1. trigonal CaCd2P2 (space group P-3m1), +1.6% uniaxial deformation along [11-20]: HSE06@PBE computed energy gap 1.6 eV; vs lab value: unstrained CaCd2P2 (P-3m1): band gap = 1.58 eV (powder, photoluminescence)